{"compound": "MoWO₆", "space_group": "Pmn2₁", "method": "r2SCAN+rVV10", "volume [Å³ per atom]": 12}
{"compound": "SnTiNi₄O₈", "space_group": "F4̄3m", "method": "PBEsol", "remark": "not the ground state", "lowest optical phonon at the zone centre (negative if imaginary) [cm⁻¹]": 140.8}
{"compound": "ZnSe", "space_group": "P6₃/mmc", "method": "LAK", "calculated band gap [eV]": 0.3, "expt.": "ZnSe (cubic, F-43m): band gap 2.8 eV"}
{"compound": "In4GaP2As3", "space_group": "Imm2", "system": "+2% biaxial strain in the (100) plane", "method": "MACE-MPA-0 (machine-learned potential)", "volume [Å³ per atom]": 28}
{"compound": "Mn2Ni2N", "space_group": "Cmmm", "system": "at 12 GPa", "method": "r2SCAN", "net magnetic moment [μB per atom]": 1.5}
{"compound": "Hf₃N₂O₃", "space_group": "Cmcm", "system": "-2.25% [100] uniaxial strain", "method": "PBEsol", "longest distance from O to its first shell of neighbours [Å]": 2.318, "mean transverse strain [%]": 0.800}
{"compound": "Zn₅S₄Se", "space_group": "Cm", "method": "MACE-MPA-0 (machine-learned potential)", "formation energy [eV per atom]": -0.8}
{"compound": "Li₂GeWO₆", "space_group": "R3̄", "method": "GW (G0W0@PBEsol)", "calculated band gap [eV]": 4.1}
{"compound": "MoHfN₂", "space_group": "P3̄m1", "method": "PBE", "mean Fermi velocity [10⁵ m/s]": 3.768}
{"compound": "Co₃Ir₃MoTi", "space_group": "P4̄m2", "system": "+1% equibiaxial strain in (001)", "method": "LAK", "volume [Å³ per atom]": 13}
{"compound": "pyrargyrite (Ag₃SbS₃)", "space_group": "R3c", "system": "under 1.5 GPa pressure", "method": "HSE06", "calculated band gap [eV]": 1.5, "expt.": "Ag3SbS3 (pyrargyrite, R3c) at ambient pressure: band gap 1.84 eV (powder, diffuse reflectance spectroscopy)"}
{"compound": "Hg₅S₃Se₂", "space_group": "R3m", "system": "-1% equibiaxial strain in (0001)", "method": "MACE-MPA-0+D3(BJ) (machine-learned potential)", "energy relative to the unstrained cell [meV/atom]": 1.291, "mean in-plane stress, positive in tension [GPa]": -0.755}
{"compound": "MoW₂GeSi₅", "space_group": "Cm", "method": "PBE", "shortest distance from Ge to its first shell of neighbours [Å]": 2.623, "longest distance from Ge to its first shell of neighbours [Å]": 2.691}
{"compound": "Ti₂ZrSi₂Ge", "space_group": "Cmmm", "system": "under 15 GPa pressure", "method": "r2SCAN+rVV10", "density of states within about 0.2 eV of the Fermi level [states/eV per atom]": 0.453}
{"compound": "IrHf₃Si₄", "space_group": "Pm", "method": "PBEsol", "volume [Å³ per atom]": 16}
{"compound": "cubic TaKO₃", "system": "initial space group P4/mbm", "method": "MACE-MPA-0 (machine-learned potential)", "volume [Å³ per atom]": 13, "expt.": "volume 12.69 Å³/atom (298 K, diffraction)"}
{"compound": "Nb₆CN₂", "space_group": "P3̄m1", "system": "-3% equibiaxial strain in (0001)", "method": "r2SCAN", "remark": "doubtful: the average over energy may be far from the value at the Fermi level itself, and can even change the other way", "density of states within about 0.2 eV of the Fermi level [states/eV per atom]": 0.435}
{"compound": "AlPtFeMn", "space_group": "F4̄3m", "method": "PBE", "remark": "doubtful: it includes the strain energy of another functional's geometry", "formation energy [eV per atom]": -0.4}
{"compound": "W₂VTa", "space_group": "Pmmm", "system": "in the unit cell of TaTiW₂", "method": "r2SCAN", "density of states within about 0.2 eV of the Fermi level [states/eV per atom]": 0.943, "mean Fermi velocity [10⁵ m/s]": 4.816}
{"compound": "ScYAl2O6", "space_group": "I-42m", "method": "PBE", "remark": "doubtful: it includes the strain energy of another functional's geometry", "formation energy [eV per atom]": -3.2}
{"compound": "Ga₂TeSe", "space_group": "P6̄m2", "system": "uniaxial ε_[11̄00] = +1.6%, ε⊥ = 0", "method": "PBE+D3(BJ)", "remark": "doubtful: the gap is so narrow that the bands may be crossed or inverted", "calculated smallest direct gap [eV]": 0.034, "expt.": "GaTe0.5Se0.5 (alloy, monoclinic, C2/m): band gap 1.8 eV (nanostructure, photoluminescence)"}
{"compound": "Cr₃Ge", "space_group": "Pm3̄n", "system": "in the unit cell of Cr₃Si", "method": "PBEsol", "net magnetic moment [μB per atom]": 0.0}
{"compound": "V₂ZnO₆", "space_group": "C2", "system": "+1.5% equibiaxial strain in (001)", "method": "r2SCAN", "hole mass (harmonic mean over directions) [m_e]": 2.289}
{"compound": "Hf2ZrTiN4", "space_group": "R3m", "system": "+1.5% uniaxial strain along [11-20]", "method": "PBEsol", "lattice constant c [Å]": 30.58, "density [g/cm³]": 10.36, "mean distance to the nearest neighbour [Å]": 2.199, "shortest distance from Zr to its first shell of neighbours [Å]": 2.245, "longest distance from Zr to its first shell of neighbours [Å]": 2.289, "mean transverse strain [%]": -0.403}
{"compound": "Al₇InN₈", "space_group": "P4/mmm", "system": "+1% equibiaxial strain in (001)", "method": "PBEsol", "strain normal to the (001) plane [%]": -0.765}
{"compound": "Ni₄CoSi₁₀", "space_group": "Immm", "system": "-2% equibiaxial strain in (100)", "method": "PBEsol", "lattice constant a [Å]": 3.868, "lattice constant b [Å]": 5.233, "lattice constant c [Å]": 18.61, "density [g/cm³]": 5.064, "mean distance to the nearest neighbour [Å]": 2.278, "shortest distance from Ni to its first shell of neighbours [Å]": 2.277}
{"compound": "SrTiO3", "space_group": "R3m", "system": "+1.5% biaxial strain in the (11-20) plane", "method": "PBE", "mean in-plane stress, positive in tension [GPa]": 3.670}
{"compound": "CdI₂", "system": "two-dimensional crystal, strained +1% along both in-plane axes", "method": "PBE", "mean electron effective mass [electron masses]": 0.50}
{"compound": "TiHfPb₂O₆", "space_group": "P4mm", "system": "initial space group P4mm", "method": "HSE06", "calculated smallest direct gap [eV]": 4.075}
{"compound": "Mo₂F₅", "space_group": "C2/c", "method": "PBE", "remark": "not the ground state; doubtful: the run may have ended in a false, metastable or unconverged electronic or spin state", "formation energy [eV per atom]": -1.9}
{"compound": "AlGaCu", "space_group": "F4̄3m", "method": "r2SCAN", "bulk modulus [GPa]": 104}
{"compound": "rutile HfO2", "space_group": "P42/mnm", "system": "+1.5% biaxial strain in the (001) plane", "method": "PBE", "lattice constant a [Å]": 4.949, "lattice constant c [Å]": 3.212, "density [g/cm³]": 8.886, "mean distance to the nearest neighbour [Å]": 2.106, "shortest distance from O to its first shell of neighbours [Å]": 2.106, "longest distance from O to its first shell of neighbours [Å]": 2.136, "expt.": "unstrained HfO2 (tetragonal, P42/nmc): density 10.01 g/cm³ (high-temperature phase)"}